Computed values

crystal, symmetry, case, measured, theory, remark, volume per atom [Å^3/atom]
fluorite-type PtSn2, Fm-3m, -, volume = 22.19 Å³/atom (diffraction), MACE-MPA-0 (machine-learned potential), -, 23.5
SrMgS2, R-3m, -, -, revPBE, -, 23.1
Nb₃WO₈ (niobium tungsten oxide), C2/m, +0.75% uniaxial deformation along [010], -, SevenNet-0 (machine-learned potential), doubtful: it relaxed to a cell whose proportions differ from the given one's by over 8%, 12.5
AlB₅N₆, P6̄m2, -, -, PBE+D3(BJ), -, 10.2
Ga₂SiTe, P3m1, -, -, r²SCAN+rVV10, -, 25.5
LaScAl₂O₆ (lanthanum scandium aluminum oxide), I4̄2m, at 1.5 gigapascals, -, r²SCAN, -, 10.1
NbIrCo2, P4/mmm, -, -, MS2, -, 12.7
FeNi2Ge, P4/mmm, +2% biaxial strain in the (001) plane, -, GGA-PBE, not the ground state, 12.0